DFT results

BaSr₃H₆Br₂ (Cm) by optPBE-vdW -> ΔE_f -1.1 eV per atom
Cd₅ZnSeS₃Te₂ (Cm), (010) in-plane biaxial strain of -2% by r2SCAN+D4 -> V/N 27 Å3/atom
Ba2H2BrCl3 (Pm) by GGA-PBEsol -> relative permittivity ε_r (electronic contribution, averaged over directions) 3.240, directionally averaged long-wavelength refractive index 1.800
FePtPdCu (F222) by HSE -> magnetic moment per atom 1.1 Bohr magnetons per atom
VMnSi₂ (F4̄3m) by GGA-PBEsol -> magnetic moment per atom 0.2 Bohr magnetons per atom
In₃Al₂Sb₃As₂ (R3m), 1.5 GPa by r²SCAN -> V/N 29 Å3/atom
D019 Zr₃Al by DFT-LDA -> density of states within about 0.2 eV of the Fermi energy 0.827 states/eV per atom
AuSn (Fddd) by GGA-PBEsol (remark: without LO-TO splitting) -> highest Γ-point phonon frequency 146 cm^-1
InGa₆As₄Sb₃ (Cm) by MACE-MPA-0 (machine-learned potential) -> V/N 27 Å3/atom
HfTi₃CN₂ (Imm2) by GGA-PBEsol -> calculated band-gap energy 0.0 eV
Ga₅AlN₂P₄ (P3m1) by r²SCAN -> ΔE_f -0.4 eV per atom
Sn₂Ge₂Te₅Se₃ (P1) by r²SCAN (remark: doubtful: it relaxed to a cell whose proportions differ from the given one's by over 8%) -> B_0 19 GPa
MgHgS₂ (Pmc2₁) by PBEsol+D3(BJ) -> hole conductivity effective mass (directional harmonic mean) 0.428 m₀
CsNCO (R3m) by HSE -> calculated lowest direct bandgap 5.774 eV
SrMgSF₂ (P4mm) by GGA-PBEsol -> B_0 62 GPa
CsRb3Br3I (Amm2) by GGA-PBEsol -> V/N 44 Å3/atom
Lu2Si2O7 (Fd-3m) by r2SCAN+rVV10 -> calculated band-gap energy 5.7 eV [experiment: Lu2Si2O7 (C2/m): optical gap = 7.15 eV (10 K, exciton peak in synchrotron VUV luminescence excitation)]
Cs₃O₄F (I4/mmm) by SevenNet-l3i5 (machine-learned potential) -> ΔE_f -1.3 eV per atom
CuGaCl₄ (I4̄) by LMBJ -> calculated lowest direct bandgap 2.725 eV
CdSiN2 (I-42d), -2.4% biaxial strain in the (001) plane by r²SCAN -> total energy per atom referenced to zero strain 9.855 meV atom⁻¹, mean in-plane normal stress in the tension-positive convention -5.747 GPa
CsCu₄S₃ (P4/mmm) by optB88-vdW (remark: doubtful: the average over energy may be far from the value at the Fermi level itself, and can even change the other way) -> density of states within about 0.2 eV of the Fermi energy 0.564 states/eV per atom
Hf₃SnC (Pm3̄m) by PET-OMat-S (machine-learned potential) (remark: without LO-TO splitting) -> highest Γ-point phonon frequency 532 cm^-1
BaScCuTe3 (Cmcm) by PET-MAD-S 1.6 (machine-learned potential) (remark: without LO-TO splitting) -> highest Γ-point phonon frequency 220 cm^-1
Zr3NiO (Cmcm), +2% biaxial strain in the (001) plane by PBEsol+DMFT -> maximum long-time d-shell magnetic moment in the paramagnetic phase 0.051 Bohr magnetons, largest instantaneous d-shell magnetic moment 1.061 Bohr magnetons, mass enhancement m*/m 1.060